Computed values

Task: estimate the SevenNet-l3i5 (machine-learned potential) result for TiCuPtAl (P4mm, No. 99).
Answer: Voigt–Reuss–Hill shear modulus 23.40 GPa, modulus of elasticity (Hill average) 66.32 GPa, elastic modulus C$_{11}$ 133.1 GPa, elastic modulus C$_{12}$ 128.2 GPa, elastic modulus C$_{13}$ 130.8 GPa and elastic modulus C$_{33}$ 179.4 GPa

Task: estimate the PET-OMat-S (machine-learned potential) result for MnFePdNi$_{9}$ (P4mm, No. 99).
Answer: lowest zone-center optical phonon frequency (negative if imaginary) 102.1 cm^-1

Task: estimate the GGA-PBE result for ScMg2Se3F (P-6m2).
Answer: volume per atom 19 Å^3/atom

Q: What does GGA-PBE give for NaBiTi2O6 (P4mm)?
A: The E$_{f}$ is -2.4 eV/atom.

Task: estimate the GGA-PBE result for In$_{3}$AlP$_{3}$As (Amm2, No. 38) (under 1 GPa pressure).
Answer: N(E) within ~0.2 eV of E$_{F}$ 0.506 states/eV per atom

Q: What does PBE+D3(BJ) give for trigonal selenium (ε_[11-20] = -0.8%, uniaxial)?
A: The calculated E$_{g}$ (direct) is 0.466 eV.
Measurements on unstrained Se (P3221) find a smallest direct gap of 1.95 eV (at an unstated temperature).

Q: What does GGA-PBE give for magnesium silicon arsenide (R-3m, No. 166) ((0001) plane strained biaxially by +3%)?
A: The volume per atom is 20 Å^3/atom.

Q: What does r²SCAN give for tetrairon nitride (Pm-3m, No. 221) (remark: doubtful)?
A: The elastic modulus C$_{11}$ is 299.2 GPa, the elastic modulus C$_{12}$ is 154.9 GPa and the elastic modulus C$_{44}$ is -0.56 GPa.